Relaxed structures from a DFT study of cubic SrTiO3 (Pm-3m) with Ge on 3.7% of the Ti sites (6.2×10²⁰ cm⁻³); periodic array of neutral dopants, at the undoped r2SCAN lattice

They can include metastable forms, forms that only their symmetry keeps from distorting, and reference structures, such as a clean host or a free molecule. Many lattices were held, and may come from another functional.

A doped cell (1 Ge, 81 O, 27 Sr and 26 Ti atoms), relaxed in r2SCAN on the undoped crystal's lattice:
135
Lattice="11.72 0 0 0 11.72 0 0 0 11.72" pbc="T T T"
Sr 0.007 0.007 0.007
Sr 3.9 0.007 0.007
Sr 7.813 0.003 0.003
O 1.953 1.953 0.042
O 5.855 1.953 0.003
O 9.772 1.953 0.003
Sr 0.007 3.9 0.007
Sr 3.9 3.9 0.007
Sr 7.813 3.904 0.003
O 1.953 5.855 0.003
O 5.86 5.86 0.001
O 9.767 5.86 0.001
Sr 0.003 7.813 0.003
Sr 3.904 7.813 0.003
Sr 7.813 7.813 0
O 1.953 9.772 0.003
O 5.86 9.767 0.001
O 9.767 9.767 0.001
O 1.953 0.042 1.953
O 5.855 0.003 1.953
O 9.772 0.003 1.953
O 0.042 1.953 1.953
Ge 1.953 1.953 1.953
O 3.865 1.953 1.953
Ti 5.843 1.953 1.953
O 7.813 1.953 1.953
Ti 9.783 1.953 1.953
O 1.953 3.865 1.953
O 5.855 3.904 1.953
O 9.772 3.904 1.953
Ti 1.953 5.843 1.953
O 0.003 5.855 1.953
O 3.904 5.855 1.953
Ti 5.859 5.859 1.953
O 7.813 5.857 1.953
Ti 9.768 5.859 1.953
O 1.953 7.813 1.953
O 5.857 7.813 1.953
O 9.769 7.813 1.953
O 0.003 9.772 1.953
Ti 1.953 9.783 1.953
O 3.904 9.772 1.953
Ti 5.859 9.768 1.953
O 7.813 9.769 1.953
Ti 9.768 9.768 1.953
Sr 0.007 0.007 3.9
Sr 3.9 0.007 3.9
Sr 7.813 0.003 3.904
O 1.953 1.953 3.865
O 5.855 1.953 3.904
O 9.772 1.953 3.904
Sr 0.007 3.9 3.9
Sr 3.9 3.9 3.9
Sr 7.813 3.904 3.904
O 1.953 5.855 3.904
O 5.86 5.86 3.906
O 9.767 5.86 3.906
Sr 0.003 7.813 3.904
Sr 3.904 7.813 3.904
Sr 7.813 7.813 3.907
O 1.953 9.772 3.904
O 5.86 9.767 3.906
O 9.767 9.767 3.906
Ti 1.953 1.953 5.843
O 1.953 0.003 5.855
O 5.86 0.001 5.86
O 9.767 0.001 5.86
O 0.003 1.953 5.855
O 3.904 1.953 5.855
Ti 5.859 1.953 5.859
O 7.813 1.953 5.857
Ti 9.768 1.953 5.859
O 1.953 3.904 5.855
O 5.86 3.906 5.86
O 9.767 3.906 5.86
O 0.001 5.86 5.86
Ti 1.953 5.859 5.859
O 3.906 5.86 5.86
Ti 5.859 5.859 5.859
O 7.813 5.86 5.86
Ti 9.767 5.859 5.859
O 1.953 7.813 5.857
O 5.86 7.813 5.86
O 9.767 7.813 5.86
O 0.001 9.767 5.86
Ti 1.953 9.768 5.859
O 3.906 9.767 5.86
Ti 5.859 9.767 5.859
O 7.813 9.767 5.86
Ti 9.767 9.767 5.859
Sr 0.003 0.003 7.813
Sr 3.904 0.003 7.813
Sr 7.813 0 7.813
O 1.953 1.953 7.813
O 5.857 1.953 7.813
O 9.769 1.953 7.813
Sr 0.003 3.904 7.813
Sr 3.904 3.904 7.813
Sr 7.813 3.907 7.813
O 1.953 5.857 7.813
O 5.86 5.86 7.813
O 9.767 5.86 7.813
Sr 0 7.813 7.813
Sr 3.907 7.813 7.813
Sr 7.813 7.813 7.813
O 1.953 9.769 7.813
O 5.86 9.767 7.813
O 9.767 9.767 7.813
O 1.953 0.003 9.772
O 5.86 0.001 9.767
O 9.767 0.001 9.767
O 0.003 1.953 9.772
Ti 1.953 1.953 9.783
O 3.904 1.953 9.772
Ti 5.859 1.953 9.768
O 7.813 1.953 9.769
Ti 9.768 1.953 9.768
O 1.953 3.904 9.772
O 5.86 3.906 9.767
O 9.767 3.906 9.767
O 0.001 5.86 9.767
Ti 1.953 5.859 9.768
O 3.906 5.86 9.767
Ti 5.859 5.859 9.767
O 7.813 5.86 9.767
Ti 9.767 5.859 9.767
O 1.953 7.813 9.769
O 5.86 7.813 9.767
O 9.767 7.813 9.767
O 0.001 9.767 9.767
Ti 1.953 9.768 9.768
O 3.906 9.767 9.767
Ti 5.859 9.767 9.767
O 7.813 9.767 9.767
Ti 9.767 9.767 9.767
